First-principles data

ScAl3C3 [P63/mmc] (+2.25% biaxial strain in the (0001) plane) was studied in DFT (r2SCAN) (remark: without LO-TO splitting), where its maximum zone-center phonon frequency (no LO-TO splitting) equals 862 1/cm.
A freestanding sheet of gallium(II) selenide (biaxial in-plane strain ε = +1.5%) was studied in DFT-PBEsol (remark: without LO-TO splitting), where its maximum zone-center phonon frequency (no LO-TO splitting) equals 300 1/cm.
Within MACE-MPA-0+D3(BJ) (machine-learned potential), GaLuO3 [Imm2] (remark: without LO-TO splitting) is found to have a maximum zone-center phonon frequency (no LO-TO splitting) of 736 1/cm.
Within DFT-PBEsol, BrI5Na2Si [I4mm] (remark: without LO-TO splitting) is found to have a maximum zone-center phonon frequency (no LO-TO splitting) of 338 1/cm.
Within PET-OMat-S (machine-learned potential), CdTe3Zn2 [C222] (remark: without LO-TO splitting) is found to have a maximum zone-center phonon frequency (no LO-TO splitting) of 176 1/cm.
HgZnS2 [P3m1] (-2.4% biaxial strain in the (0001) plane) was studied in Stillinger-Weber (force field) (remark: without LO-TO splitting), where its maximum zone-center phonon frequency (no LO-TO splitting) equals 456 1/cm.
Within DFT (r2SCAN), InBPSb [Pmm2] (remark: without LO-TO splitting) is found to have a maximum zone-center phonon frequency (no LO-TO splitting) of 755 1/cm.
cubic gallium(III) nitride was studied in DFT-PBEsol (remark: without LO-TO splitting), where its maximum zone-center phonon frequency (no LO-TO splitting) equals 537 1/cm. As measured, it has a highest zone-centre phonon of 552 cm⁻¹.
CdS2Zn [P-4m2] (-4.5% axial strain along [100] at fixed cross-section) was studied in DFT-PBE (remark: without LO-TO splitting), where its maximum zone-center phonon frequency (no LO-TO splitting) equals 312 1/cm.
Within DFT (LDA), LiNaS2 [P63/mmc] (remark: without LO-TO splitting) is found to have a maximum zone-center phonon frequency (no LO-TO splitting) of 482 1/cm.
Within MACE-MPA-0 (machine-learned potential), B2 RuAl [Pm-3m] (+2.4% biaxial strain in the (001) plane) (remark: without LO-TO splitting) is found to have a maximum zone-center phonon frequency (no LO-TO splitting) of 265 1/cm.
Within PET-OMat-S (machine-learned potential), Mo2N7W5 [P-6m2] (remark: without LO-TO splitting) is found to have a maximum zone-center phonon frequency (no LO-TO splitting) of 473 1/cm.
Within PET-OMat-S (machine-learned potential), BeP2Sc2Se [P-6m2] (remark: without LO-TO splitting) is found to have a maximum zone-center phonon frequency (no LO-TO splitting) of 906 1/cm.
Within MACE-MPA-0 (machine-learned potential), As2O9PbSb2 [I4/mmm] (remark: without LO-TO splitting) is found to have a maximum zone-center phonon frequency (no LO-TO splitting) of 783 1/cm.
CdSeTeZn [R3m] was studied in PET-MAD-S 1.6 (machine-learned potential) (remark: without LO-TO splitting), where its maximum zone-center phonon frequency (no LO-TO splitting) equals 203 1/cm.
Ga2N3Sc [P3m1] was studied in PET-OMat-S (machine-learned potential) (remark: without LO-TO splitting), where its maximum zone-center phonon frequency (no LO-TO splitting) equals 663 1/cm.
Within DFT-PBEsol, GaIn2N3 [Imm2] (remark: without LO-TO splitting) is found to have a maximum zone-center phonon frequency (no LO-TO splitting) of 614 1/cm.
AgCuAl [P3m1] (at 9 GPa) was studied in DFT (r2SCAN) (remark: without LO-TO splitting), where its maximum zone-center phonon frequency (no LO-TO splitting) equals 332 1/cm.
Within MACE-MPA-0 (machine-learned potential), LiCo2Sn [Fm-3m] (remark: without LO-TO splitting) is found to have a maximum zone-center phonon frequency (no LO-TO splitting) of 353 1/cm.
Within DFT-PBEsol, ScP [Fm-3m] (on the lattice of ScAs) (remark: without LO-TO splitting) is found to have a maximum zone-center phonon frequency (no LO-TO splitting) of 261 1/cm.
NbPb4Sc [I422] was studied in PET-OMat-S (machine-learned potential) (remark: without LO-TO splitting), where its maximum zone-center phonon frequency (no LO-TO splitting) equals 226 1/cm.
As2BIn [R3m] was studied in DFT (r2SCAN) (remark: without LO-TO splitting), where its maximum zone-center phonon frequency (no LO-TO splitting) equals 634 1/cm.
GaGeSbS4 [I-4m2] was studied in MACE-MPA-0 (machine-learned potential) (remark: without LO-TO splitting), where its maximum zone-center phonon frequency (no LO-TO splitting) equals 230 1/cm.
N3Sc2Y [I4/mmm] (ε_biax = +2.4% in the (001) plane, all other strains zero) was studied in rev-vdW-DF2 (remark: without LO-TO splitting), where its maximum zone-center phonon frequency (no LO-TO splitting) equals 570 1/cm.